Task: estimate the OFR2 result for Ba2PtNiO6 (space group Fm-3m).
Answer: calculated Eg 0.00 eV

Q: What does HSE06 give for Pb4Sn3Te7 (space group R3m) (-1.2% biaxial strain in the (0001) plane)?
A: The calculated Eg is 0.51 eV.

Task: estimate the sX-LDA result for Hf3GeN2 (space group P63/mmc).
Answer: calculated Eg 0.00 eV

Q: What does r2SCAN+D3(BJ) give for C5H4N2Se2 (space group P21/m) (at 1.5 GPa)?
A: The calculated Eg is 0.00 eV.

As measured, ZnTe (F-43m) has a band gap of 2.26 eV.
Task: estimate the HSE12s result for zinc telluride (space group R-3m).
Answer: calculated Eg 1.71 eV

Q: What does r2SCAN give for Sn6S2SeTe3 (space group C2/m)?
A: The calculated Eg is 0.00 eV.

Task: estimate the r2SCAN+SOC result for Ba2ScBiN6 (space group P4/mmm) (+1.6% uniaxial strain along [110]).
Answer: calculated Eg 0.00 eV

Task: estimate the PBEsol+DMFT result for Rb2ScRuO6 (space group Fm-3m) (on the lattice of K2ScRuO6).
Answer: calculated Eg 0.00 eV

Task: estimate the HSE06+D3 result for NbOBrI2 (space group C2/m) (at 4 GPa).
Answer: calculated Eg 1.48 eV

Q: What does PBEsol give for Sr2ZrSnO6 (space group C2/m)?
A: The calculated Eg is 3.98 eV.

Task: estimate the HSE06 result for ordered GaSb0.25P0.75 (space group P63mc).
Answer: calculated Eg 1.28 eV

Q: What does vdW-DF2 give for CaCoRuSiGe (space group P4mm)?
A: The calculated Eg is 0.00 eV.

Q: What does M06-SX give for Nb3TiSi2Sn2 (space group P-3m1) (P-3m1 order with 20% unlike pairs)?
A: The calculated Eg is 0.00 eV.

When YAl3B4O12 (R32) at ambient pressure is measured, the optical gap is 7.5 eV (ultraviolet transmission cutoff).
Q: What does PBEsol give for huntite-type YAl3B4O12 (at 12 GPa)?
A: The calculated Eg is 5.51 eV.

Q: What does mBEEF give for Pb2HgO2Cl2 (space group C2/m)?
A: The calculated Eg is 2.68 eV.

Task: estimate the LDA result for MnPd2In (space group Fm-3m) (+3% biaxial strain in the (001) plane).
Answer: calculated Eg 0.00 eV